{"formula": "MgLiH3", "sg": "R-3, No. 148", "xc": "HSE06", "volume [Å³/atom]": 9}
{"formula": "Re8USc3", "sg": "P3m1, No. 156", "xc": "PBEsol", "volume [Å³/atom]": 17}
{"formula": "Si5Ge3O16", "sg": "P1, No. 1", "xc": "r2SCAN", "volume [Å³/atom]": 12}
{"formula": "GeCr2VSe4S2", "sg": "P1, No. 1", "xc": "PBEsol", "volume [Å³/atom]": 19}
{"formula": "Mo4WGe10", "sg": "Fmmm, No. 69", "xc": "SevenNet-l3i5 (machine-learned potential)", "volume [Å³/atom]": 15}
{"formula": "TaZrHfTe6", "sg": "Cm, No. 8", "xc": "r2SCAN+D3(BJ)", "volume [Å³/atom]": 29}
{"formula": "WTiGe4", "sg": "F222, No. 22", "xc": "PBEsol", "volume [Å³/atom]": 15}
{"formula": "Pt3PdSe8", "sg": "R-3, No. 148", "xc": "PBEsol", "volume [Å³/atom]": 19}
{"formula": "LaH3", "sg": "P63/mmc", "xc": "HSE06", "volume [Å³/atom]": 12}
{"formula": "YAl2 (yttrium dialuminide)", "sg": "I4_1/amd, No. 141", "xc": "SOGGA", "volume [Å³/atom]": 20}
{"formula": "Rb2K4AsBi", "sg": "Amm2, No. 38", "xc": "r2SCAN", "volume [Å³/atom]": 44}
{"formula": "Cd2MgSe3", "sg": "Cc, No. 9", "xc": "HSE06", "volume [Å³/atom]": 28}
{"formula": "Pt2NiCo8", "sg": "Cm, No. 8", "xc": "EAM (force field)", "volume [Å³/atom]": 12}
{"formula": "Bi2Sb4SeTe8", "sg": "Cm, No. 8", "xc": "rVV10", "volume [Å³/atom]": 34}
{"formula": "AgPt2Mo", "sg": "P4/mmm, No. 123", "xc": "EAM (force field)", "volume [Å³/atom]": 16}
{"formula": "BaSiSe3", "sg": "C2/m, No. 12", "xc": "PBEsol", "volume [Å³/atom]": 28}
{"formula": "AuCaSb", "sg": "P6_3mc, No. 186", "xc": "PBEsol", "volume [Å³/atom]": 24, "measured": "AuCaSb (P63/mmc): volume 23.85 Å³/atom (diffraction)"}
{"formula": "ZrSnO4", "sg": "I-4m2", "xc": "r2SCAN+D3(BJ)-ATM", "volume [Å³/atom]": 14}
{"formula": "AlLiKCsH6", "sg": "F-43m, No. 216", "xc": "HSE06", "volume [Å³/atom]": 14}
{"formula": "WCs2O2F4", "sg": "C2/m, No. 12", "xc": "PBEsol", "volume [Å³/atom]": 19}
{"formula": "Al2MgSe3S", "sg": "Cm, No. 8", "xc": "PBEsol", "volume [Å³/atom]": 24}
{"formula": "Ni5Ru", "sg": "Amm2, No. 38", "xc": "r2SCAN", "volume [Å³/atom]": 11}
{"formula": "AlSiO3", "sg": "P-31m, No. 162", "xc": "r2SCAN+D4", "volume [Å³/atom]": 11}
{"formula": "InTe (indium monotelluride)", "sg": "Pnnm, No. 58", "xc": "PBEsol", "volume [Å³/atom]": 29, "measured": "InTe (Fm-3m): volume 29.22 Å³/atom (diffraction)"}
{"formula": "Ru2MgBaO8", "sg": "I-4, No. 82", "xc": "r2SCAN", "volume [Å³/atom]": 14}
{"formula": "AgClBr2", "sg": "C2/m", "xc": "PET-OMAD-S (machine-learned potential)", "volume [Å³/atom]": 27}
{"formula": "MgTi5Ni6", "sg": "Immm", "xc": "MACE-MPA-0 (machine-learned potential)", "volume [Å³/atom]": 14}
{"formula": "GeSe", "sg": "Amm2", "xc": "rev-vdW-DF2", "volume [Å³/atom]": 24, "measured": "GeSe (Pnma): volume 22.57 Å³/atom (diffraction)"}
{"formula": "Ga2SnBi2", "sg": "I4/mmm", "xc": "MACE-MPA-0 (machine-learned potential)", "volume [Å³/atom]": 27}
{"formula": "Ga2TeSe2", "sg": "P1, No. 1", "xc": "r2SCAN", "volume [Å³/atom]": 28, "measured": "Ga2TeSe2 (I41md): volume 28.26 Å³/atom (diffraction)"}
{"formula": "WMoBa2O6", "sg": "Fm-3m, No. 225", "xc": "r2SCAN", "volume [Å³/atom]": 14}
{"formula": "FeNb5", "sg": "P4/mmm, No. 123", "xc": "PBEsol", "volume [Å³/atom]": 16}